{"formula": "Be12Pt", "sg": "I4/mmm", "case": "neutral Be vacancy (site 2 of 3), 52-atom cell", "xc": "DFT-PBE", "mean outward shift of the defect site's first shell of neighbours [Å]": -0.028, "largest shift of a host atom [Å]": 0.097}
{"formula": "hexagonal YAgSi", "sg": "#189", "xc": "PET-MAD-S 1.6 (machine-learned potential)", "volume [Å³/atom]": 20.1}
{"formula": "monoclinic Al5SbPAs3", "sg": "#8", "xc": "PET-MAD-S 1.6 (machine-learned potential)", "shear modulus (Hill average) [GPa]": 38.51, "Young's modulus (Hill average) [GPa]": 96.53, "highest zone-centre vibration of the computed cell [cm⁻¹]": 401.6, "energy of mixing from Al5P2As3 and Al5Sb2As3 in the Cm structure [meV/atom]": 11.70, "Poisson's ratio (Hill average)": 0.253, "Vickers hardness (empirical estimate) [GPa]": 5.814}
{"formula": "orthorhombic Hf3Zr3C2N4", "sg": "#38", "xc": "DFT-PBE", "volume [Å³/atom]": 12.2}
{"formula": "CsCl-type VMn", "xc": "DFT (LDA)", "volume [Å³/atom]": 11.1, "measured": "volume 12.19 Å³/atom (diffraction)"}
{"formula": "tetragonal WNbSi4(001) slab", "sg": "#141", "case": "12.0 Å slab", "xc": "DFT-PBE", "remark": "doubtful: it includes the strain energy of another functional's geometry", "surface energy [J/m2]": 2.23}
{"formula": "trigonal Cd3ZnS2Se2", "sg": "#156", "xc": "HSE06@PBE", "computed widest gap near the Fermi level [eV]": 1.525, "computed gap between filled and empty levels [eV]": 1.525}
{"formula": "orthorhombic In2Ga2P3As", "sg": "#35", "xc": "DFT-PBE", "volume [Å³/atom]": 24.3}